Simulation summary

1. ordered ZrSiTe0.5Se0.5 in P4mm: LDA+SOC (remark: doubtful: it includes the strain energy of another functional's geometry) formation energy from the elements -1.03 eV per atom
2. MnPtAg in I4mm: MACE-MPA-0 (machine-learned potential) formation energy from the elements -0.11 eV per atom
3. Ba3Ga2WO9 in P-3m1: r2SCAN formation energy from the elements -2.67 eV per atom
4. TaWMo2C4 in Pmm2: LAK formation energy from the elements -0.16 eV per atom
5. SnIn2S2Te2 in R3m: LDA formation energy from the elements -0.42 eV per atom
6. Cu3Au-type Pt3Mg: RPA@r2SCAN formation energy from the elements -0.60 eV per atom; vs measured: formation enthalpy -178 kJ/mol (powder, 298 K, solution calorimetry in tin)
7. SnAsSe in Pnna: rVV10 formation energy from the elements -0.17 eV per atom
8. CsBi2F7 in Cmmm: optB88-vdW formation energy from the elements -2.70 eV per atom
9. MgCdZn2O4 in R3m: HSE06 (remark: doubtful: it includes the strain energy of another functional's geometry) formation energy from the elements -1.66 eV per atom
10. ordered HgSn0.5Si0.5P2 in I-4: TM (remark: doubtful: it includes the strain energy of another functional's geometry) formation energy from the elements 0.03 eV per atom
11. SnPbTi2O6 in I4mm: r2SCAN formation energy from the elements -2.51 eV per atom
12. ordered AuSeI0.25Br0.75 in P1: HSE06 (remark: doubtful: it includes the strain energy of another functional's geometry) formation energy from the elements -0.18 eV per atom
13. PdNi2ZnCd2 in I4mm: AM05 formation energy from the elements -0.21 eV per atom
14. CsNaHgS2 in I-4m2: vdW-DF-C09 formation energy from the elements -1.09 eV per atom
15. WTi4C5 in I4/m: HSE06 (remark: doubtful: it includes the strain energy of another functional's geometry) formation energy from the elements -0.87 eV per atom
16. In3Ga3SeS2Te3 in P1: LDA (remark: doubtful: it relaxed to a cell whose proportions differ from the given one's by over 8%) formation energy from the elements -0.42 eV per atom